DFT results

Within r²SCAN, C<sub>4</sub>H<sub>7</sub>BrINTe<sub>2</sub> (No. 9) (+2% uniaxial strain along [001]) is found to have an atomic volume of 17 Å3/atom.
Within rVV10, monoclinic Sc4SSeTe4 (Cm) is found to have an atomic volume of 28 Å3/atom.
Hf<sub>4</sub>Pt<sub>4</sub>Zn<sub>3</sub>Cd (No. 2) (+2.4% biaxial strain in the (010) plane) was studied in GGA-PBEsol, where its atomic volume equals 18 Å3/atom.
HfScCu<sub>2</sub>Si<sub>2</sub> (No. 11) (-2.4% biaxial strain in the (100) plane) was studied in PET-OMAD-S (machine-learned potential), where its atomic volume equals 15 Å3/atom.
Within PET-OMat-S (machine-learned potential), Hf<sub>2</sub>OsIn (No. 123) is found to have an atomic volume of 20 Å3/atom.
Cr<sub>2</sub>Al (No. 140) was studied in MACE-MPA-0 (machine-learned potential), where its atomic volume equals 13 Å3/atom.
Within MACE-MPA-0 (machine-learned potential), Ti<sub>5</sub>C<sub>4</sub>O (No. 166) is found to have an atomic volume of 10 Å3/atom.
Within r²SCAN, gallium selenide (GaSe) (No. 225) is found to have an atomic volume of 20 Å3/atom. Experiment gives GaSe (P63/mmc) a volume of 24.24 Å³/atom (diffraction).
Ta<sub>2</sub>WB<sub>6</sub> (No. 166) (-2% uniaxial strain along [11-20]) was studied in r²SCAN, where its atomic volume equals 9 Å3/atom.
YZn<sub>2</sub>AlGa (No. 28) was studied in GGA-PBEsol, where its atomic volume equals 18 Å3/atom.
Within GGA-PBEsol, YCoOsGe2 (I-4m2) is found to have an atomic volume of 17 Å3/atom.
H4PbNCl3 (R3) was studied in rev-vdW-DF2, where its atomic volume equals 19 Å3/atom.
Ag<sub>5</sub>SbS<sub>4</sub> (No. 12) was studied in GGA-PBEsol, where its atomic volume equals 19 Å3/atom. In the lab, Ag5SbS4 (Cmc21) shows a volume of 20.87 Å³/atom (diffraction).
Sr<sub>6</sub>AsP<sub>2</sub>At<sub>3</sub> (No. 12) (+1% uniaxial strain along [100]) was studied in GGA-PBEsol, where its atomic volume equals 35 Å3/atom.
Cu<sub>8</sub>Sn<sub>3</sub> (No. 12) was studied in GGA-PBEsol, where its atomic volume equals 14 Å3/atom.
PdAg3Au3In5 (P3m1) was studied in N12, where its atomic volume equals 22 Å3/atom.
Within GGA-PBEsol, Co<sub>3</sub>Ni<sub>3</sub>Ge<sub>2</sub>Si<sub>4</sub> (No. 6) is found to have an atomic volume of 12 Å3/atom.
TaHf<sub>6</sub> (No. 139) was studied in HISS, where its atomic volume equals 22 Å3/atom.
Within SevenNet-0 (machine-learned potential), MgZn<sub>4</sub>STe<sub>4</sub> (No. 119) (+3% uniaxial strain along [110]) is found to have an atomic volume of 29 Å3/atom.
Hf<sub>3</sub>Al (No. 223) was studied in HSE, where its atomic volume equals 21 Å3/atom.
Within PET-MAD-S 1.6 (machine-learned potential), CdH12TeO9 (R3) (at 3 GPa) is found to have an atomic volume of 9 Å3/atom.
UCoAl (No. 189) (+1.5% biaxial strain in the (0001) plane) was studied in PET-OMat-S (machine-learned potential), where its atomic volume equals 17 Å3/atom.
Within r²SCAN, PdAuSb4 (P4/mmm) is found to have an atomic volume of 25 Å3/atom.
Within GGA-PBEsol, MgAu<sub>5</sub>Ag<sub>2</sub> (No. 139) (+1.5% biaxial strain in the (100) plane) is found to have an atomic volume of 17 Å3/atom.
BiRuF<sub>6</sub> (No. 148) was studied in GGA-PBEsol, where its atomic volume equals 15 Å3/atom.
Within r²SCAN, high-pressure clinoenstatite (magnesium metasilicate) (No. 15) (-1% biaxial strain in the (100) plane) is found to have an atomic volume of 10 Å3/atom. When unstrained MgSiO3 (Pbca) is measured, the volume is 10.41 Å³/atom (diffraction).
In<sub>4</sub>AlP<sub>3</sub>Sb<sub>2</sub> (No. 44) (at 8 GPa) was studied in PET-MAD-S 1.6 (machine-learned potential), where its atomic volume equals 25 Å3/atom.
Within r²SCAN+rVV10, SrCu3O4 (Cmmm) is found to have an atomic volume of 13 Å3/atom.
HfPd2In (P4/mmm) (-0.75% uniaxial strain along [100]) was studied in PET-OMat-S (machine-learned potential), where its atomic volume equals 18 Å3/atom.
Within GGA-PBEsol, La2Mo2C3 (C2/m) (+3% biaxial strain in the (100) plane) is found to have an atomic volume of 17 Å3/atom.
Within r²SCAN, Ti<sub>3</sub>NbMo<sub>4</sub> (No. 123) is found to have an atomic volume of 16 Å3/atom.
Within HSE, RbIrS<sub>2</sub> (No. 164) is found to have an atomic volume of 21 Å3/atom.